Computed values

Compound & Symmetry & Case & Method & Remark & Result & measured \\
\hline
simple cubic Sb & - & - & PET-OMAD-S (machine-learned potential) & doubtful: it includes the strain energy of another functional's geometry & relative energy E$_{rel}$ (reference: R$\bar{3}$m structure) 21.58 meV per atom & - \\
BaCaTi2O6 & P4/mmm & - & PBEsol & - & D$_{calc}$ 5.108 g cm⁻³; mean nearest-neighbor separation 2.099 angstrom; lattice parameter a 3.918 angstrom; lattice constant c 7.817 angstrom; average of the 6 shortest interatomic distances from the Ti site 1.958 angstrom & - \\
Ga3AlP4 & P3m1 & - & r²SCAN & - & electron effective mass 0.30 m₀ & - \\
FeGa$_2$Te$_4$ & P$\bar{4}$2m, no. 111 & - & PBE & - & lattice parameter a 5.983 angstrom; lattice constant c 6.106 angstrom; D$_{calc}$ 5.361 g cm⁻³; mean nearest-neighbor separation 2.633 angstrom; minimum distance from Te to its nearest neighbors 2.611 angstrom; longest Te–neighbour distance in the first coordination sphere 2.686 angstrom & - \\
ilmenite-type LiNbO$_3$ & - & - & GW (G0W0 from PBE) & - & calculated lowest direct band-gap energy E$_{dir}$ 5.719 eV & LiNbO3 (R3c): smallest direct gap 3.9 eV (single crystal, 298 K, direct transition) \\
Eu$_2$STe & P4/mmm, no. 123 & - & r²SCAN & - & lowest optical-branch frequency at the BZ center (negative for an imaginary mode) 46.76 cm⁻¹ & - \\
Ti$_3$Ru$_2$Al$_3$ & Pmm2, no. 25 & uniaxial [100] strain of +1.6% & PBE & - & calculated band gap 0.00 eV & - \\
half-Heusler HfNiPb & - & - & PBEsol & - & Voigt–Reuss–Hill shear modulus 73.42 GPa; E$_{VRH}$ 185.5 GPa; C$_{12}$ 75.87 GPa; C$_{44}$ 67.93 GPa; isotropic aggregate V$_S$ 2.389 km/s & - \\
Ge$_3$HfO$_8$ & P2/m, no. 10 & - & PBEsol & - & cell volume per atom 10.2 Å³/atom & - \\
Sn3Ta3C4Ge2 & P3m1 & - & rev-vdW-DF2 & - & E$_f$ 0.50 eV atom⁻¹ & - \\
W$_3$MoSe$_8$ & Pmm2, no. 25 & (010) biaxial strain, ε = -2% & PBE+D3(BJ) & - & longest Mo–neighbour distance in the first coordination sphere 2.518 angstrom; strain perpendicular to the (010) plane 0.794 % & - \\
Y$_4$AgNiO$_8$ & Cmmm, no. 65 & - & PBE+U & - & E$_f$ -2.70 eV atom⁻¹ & - \\
TiO$_2$ & P3$_2$21, no. 154 & - & Buckingham (force field) & without LO-TO splitting & highest phonon wavenumber at q = 0 (without LO–TO splitting) 922 cm⁻¹ & TiO2 (rutile, P42/mnm): highest zone-centre phonon 826 cm⁻¹ (Raman) \\
NbOS & - & two-dimensional crystal, -2.4% in-plane biaxial strain & PBEsol & doubtful & E$_{vac}$ − E$_F$ 5.91 eV & - \\
HfNbSiGe & Pmm2, no. 25 & - & PET-OMAD-S (machine-learned potential) & without LO-TO splitting & highest phonon wavenumber at q = 0 (without LO–TO splitting) 392 cm⁻¹ & - \\
TiMoRuCo & Pmmm, no. 47 & - & PET-OMat-S (machine-learned potential) & without LO-TO splitting & highest phonon wavenumber at q = 0 (without LO–TO splitting) 286 cm⁻¹ & - \\
PbSe & Fm-3m & on the lattice of PbS & LDA & - & Voigt–Reuss–Hill shear modulus 38.66 GPa; E$_{VRH}$ 101.3 GPa; C$_{11}$ 231.9 GPa; C$_{12}$ 17.67 GPa; C$_{44}$ 16.32 GPa; Poisson's ratio (Voigt–Reuss–Hill average) 0.310 & unstrained PbSe (Fm-3m): Young's modulus 64.8 GPa, C12 19 GPa (300 K); unstrained PbSe (clausthalite, Fm-3m): shear modulus 25.9 GPa; unstrained PbSe (cubic, Fm-3m): C11 124 GPa, C44 16 GPa; unstrained PbSe (rock salt, Fm-3m): Poisson's ratio 0.29 (ultrasonic sound velocity) \\
Pt$_4$Pd$_2$Si$_3$ & Amm2, no. 38 & sheared by +1.12% between the [010] and [100] axes & rev-vdW-DF2 & - & average DOS within approximately ±0.2 eV of the Fermi level 0.231 states/eV per atom & - \\
L10 NiFe & - & uniaxially strained by +1.5% along [001], zero transverse strain & revPBE & - & net magnetization 1.65 μB/atom & unstrained Fe0.5Ni0.5 (alloy, Fm-3m): saturation moment per atom 1.56 μB (single crystal, 300 K, disordered, volume magnetization) \\
BaMg$_2$Pb$_2$ & P4/nmm, no. 129 & (001) biaxial strain, ε = +1.5% & PBEsol & - & lattice parameter a 5.009 angstrom; lattice constant c 12.06 angstrom; D$_{calc}$ 6.591 g cm⁻³; mean nearest-neighbor separation 3.079 angstrom; minimum distance from Ba to its nearest neighbors 3.806 angstrom; longest Ba–neighbour distance in the first coordination sphere 3.931 angstrom & unstrained BaMg2Pb2 (CaBe2Ge2 type, P4/nmm): a = 5, c = 12.11 Å (X-ray diffraction), density 6.5 g/cm³ (measured density) \\
CaCdO$_2$ & P4/mmm, no. 123 & - & RPBE & - & average DOS within approximately ±0.2 eV of the Fermi level 0.083 states/eV per atom & - \\
MgCdZn$_2$O$_4$ & P1, no. 1 & - & PBE+D3(BJ) & doubtful: it includes the strain energy of another functional's geometry & relative energy vs. Amm2 ordering -5.320 meV per atom & - \\
GeSi7 & Amm2 & -0.5% uniaxial strain along [001] & PBEsol & - & cell volume per atom 20.4 Å³/atom & - \\
In$_2$GaAlO$_6$ & P$\bar{6}$m2, no. 187 & - & PBEsol & - & electron effective mass 0.23 m₀ & - \\